First-principles data

| Compound | Symmetry | Case | Functional | Remark | Cell volume per atom [A^3/atom] | measured |
|---|---|---|---|---|---|---|
| cubic YO2 | Fm-3m | - | DFT-PBEsol | - | 13 | YO2 (P21/c): volume = 17.16 Å³/atom (diffraction) |
| trigonal BaMg2P2O8 | P-3 | -3% (0001) biaxial strain | DFT-r2SCAN | - | 15 | - |
| trigonal NbSnPtS6 | P3m1 | at a pressure of 4 GPa | r2SCAN+rVV10 | - | 19 | - |
| monoclinic Ga4Al2N5P | Cm | at a pressure of 4 GPa | SevenNet-l3i5 (machine-learned potential) | - | 12 | - |
| tetragonal Co2VSi2 | I4/mmm | - | MS1 | - | 12 | - |
| cubic Cs2HfF6 | Fm-3m | - | DFT-r2SCAN | - | 22 | Cs2HfF6 (P-3m1): volume = 19.65 Å³/atom (diffraction) |
| Sc4Ir3RhPt4Zn4 | P-43m | - | DFT-PBEsol | - | 15 | - |
| Hf2PtNiSi2 | R3m | - | DFT-PBEsol | - | 17 | - |
| trigonal La3YLu2O9 | P3m1 | -3% (10-10) biaxial strain | DFT-PBEsol | - | 14 | - |
| triclinic Ag5Sn2 | P-1 | -1.6% (010) biaxial strain | DFT-r2SCAN | - | 19 | - |
| Ti4PbSiN2 | P2/m | - | WC | - | 14 | - |
| monoclinic Ti2W2CoPt3Si8 | C2/m | - | DFT-r2SCAN | - | 14 | - |
| K2Ni2O3 | P43212 | - | PBE+U | - | 15 | - |
| trigonal FeCo9Pt2 | P3m1 | +2% (11-20) biaxial strain | MACE-MPA-0 (machine-learned potential) | - | 12 | - |
| cubic MoCo4Pt | F-43m | - | DFT-r2SCAN | doubtful | 12 | - |
| hexagonal BaNi2Ga | P6_3/mmc | - | DFT-HSE06 | - | 21 | - |